Simulation summary

LuNbO4 [P21]
functional: PBE0@PBE
calculated direct band gap: 5.664 eV

K2Au4CdS4 [Ibam], +1.5% biaxial strain in the (010) plane
functional: PBE+D3(BJ)
calculated direct band gap: 2.082 eV

SnSi5 [P3m1]
functional: r2SCAN
calculated direct band gap: 0.694 eV

wurtzite GaN [P63mc]
functional: PBE
calculated direct band gap: 1.712 eV
experiment: band gap 3.4 eV (wurtzite, at Γ)

ordered Hf0.5Zr0.5O2 [P-4m2], +1.6% (110) biaxial strain
functional: PBE0@PBE
calculated direct band gap: 6.993 eV

ordered Ga0.75Al0.25As [P3m1]
functional: GW (G0W0@PBE)
calculated direct band gap: 1.401 eV
experiment: Ga0.75Al0.25As (alloy, F-43m): band gap 1.81 eV (film, 300 K, direct, reflectivity)

TiO2 [Pca21], constrained to the HfO2 lattice
functional: GLLB-SC
calculated direct band gap: 3.980 eV
experiment: unstrained TiO2 (anatase, I41/amd): smallest direct gap 3.98 eV (experiment quoted from earlier work)

AuCa2N [Fm-3m], at 10 GPa
functional: HSE06@PBE
calculated direct band gap: 1.458 eV

NbAgS3 [R3c]
functional: LDA
calculated direct band gap: 0.444 eV

cubic perovskite SnCaO3
functional: PBE
calculated direct band gap: 2.329 eV

ordered Sn0.125Si0.375Ge0.5 [Amm2], -1.2% axial strain in the [010] direction
functional: optB88-vdW
remark: doubtful: the gap is so narrow that the bands may be crossed or inverted
calculated direct band gap: 0.065 eV

Zr2HfSr3O9 [P4/mmm]
functional: LDA
calculated direct band gap: 3.561 eV

GeO2 [C2221]
functional: PBE0@PBE
calculated direct band gap: 6.213 eV
experiment: GeO2 (rutile, P42/mnm): band gap 4.6 eV (single crystal, spectroscopic ellipsometry)

NaLuSSe [I41md]
functional: PBEsol
calculated direct band gap: 1.862 eV

SnTiSr2O6 [Fm-3m], -1% (001) biaxial strain
functional: PBE
calculated direct band gap: 3.197 eV

TiGeO4 [P21/c], -1.5% axial strain in the [100] direction
functional: LDA
calculated direct band gap: 1.437 eV

Re2WS3Se3, 2D slab, both in-plane lattice constants changed by +1%
functional: HSE06@PBE
calculated direct band gap: 1.038 eV

ZrHf2S2Se4, 2D slab
functional: HSE06@PBE
calculated direct band gap: 1.659 eV

InI, 2D slab
functional: PBE
calculated direct band gap: 2.136 eV

PbCd2S3 [Cc], -1.2% uniaxial strain along [010]
functional: HSE06@PBE
calculated direct band gap: 2.746 eV

CuAu-ordered GaP0.5As0.5
functional: HSE06
calculated direct band gap: 1.497 eV
experiment: GaP0.5As0.5 (alloy, F-43m): smallest direct gap 2.04 eV (polycrystal, 1e+17 carriers per cm³, 300 K, electroreflectance)

4H-SiC [P63mc]
functional: HSE06
calculated direct band gap: 4.433 eV
experiment: SiC (cubic, F-43m): smallest direct gap 6.0 eV (300 K)

Zn2KBO3Cl2 [R32]
functional: HSE06@PBE
calculated direct band gap: 6.113 eV

B1 PbSe
functional: r2SCAN+rVV10
calculated direct band gap: 0.564 eV
experiment: smallest direct gap 0.29 eV (rocksalt, 300 K, direct)